At the SevenNet-l3i5 (machine-learned potential) level, La2FeAlO6 (R-3) (-3% biaxial strain in the (0001) plane) shows an elastic strain energy of 19.64 meV/atom and an average in-plane normal stress (+ tensile, − compressive) of -10.05 GPa.
At the PBE level, rhombohedral LAO (R-3c) shows a theoretical E_g of 3.81 eV. Experimentally, it has a band gap of 5.6 eV (single crystal, optical measurement).
According to PBEsol, HfTiNb2N4 (Pmm2) (under biaxial strain of +0.75% in the (001) plane) has a distance from niobium to the furthest atom in its first coordination sphere of 2.256 Å and a strain perpendicular to the (001) plane of -0.564 %.
According to MACE-MPA-0 (machine-learned potential), MgNb2O6 (magnesium niobate) (P42/mnm) has a volume per atom of 11.9 Å³/atom. Measurements on MgNb2O6 (Pbcn) find a volume of 11.31 Å³/atom (diffraction).
At the PBE+D3(BJ) level, 3R-WS2 (R3m) (-3.6% biaxial strain in the (0001) plane, other dimensions held) shows a direction-averaged hole mass m_h (harmonic mean) of 0.754 m_0, an elastic strain energy of 47.73 meV/atom and an average in-plane normal stress (+ tensile, − compressive) of -13.03 GPa. When WS2 (single layer, P63/mmc) is measured, the hole mass is 0.39 m_e (monolayer, film, 300 K, parabolic fit of ARPES bands).
According to optB86b-vdW, Ba2SI2 (Ibam) has a conduction-band effective mass of 0.60 m_0.
According to HSE06, AlB2P3 (P-6m2) has a theoretical E_g of 0.00 eV.
According to PET-MAD-S 1.6 (machine-learned potential), cubic potassium hexabromostannate (Fm-3m) (under biaxial strain of -1.5% in the (110) plane) has a min. optical phonon freq. at Γ (imag. as negative) of -32.87 cm^-1.
At the LDA level, Pb2BiTaO6 (Amm2) shows a direction-averaged hole mass m_h (harmonic mean) of 0.581 m_0.
At the r2SCAN level, a two-dimensional crystal of CdSnCl4 shows an EA of 3.67 eV.
According to r2SCAN+rVV10, GeSiO4 (P63mc) (remark: doubtful) has a direction-averaged hole mass m_h (harmonic mean) of 1.841 m_0.
According to r2SCAN, Zn3SSe2 (Immm) has a DOS near E_F (about ±0.2 eV) of 0.173 states/eV per atom.
At the PW91 level, La4Se3S2O2 (Amm2) shows a conduction-band effective mass of 0.39 m_0.
At the PBE+U level, LiSbCrO4 (P4322) shows a maximum spin magnetic moment on a single atom of 3.710 μB.
At the PBEsol level, ScInN2 (P3m1) shows a heat of formation of -0.89 eV per atom.
At the PET-MAD-S 1.6 (machine-learned potential) level, Ta2NbN3 (Imm2) shows a Hill shear modulus of 216.2 GPa and a Hill-averaged Young's modulus of 512.7 GPa.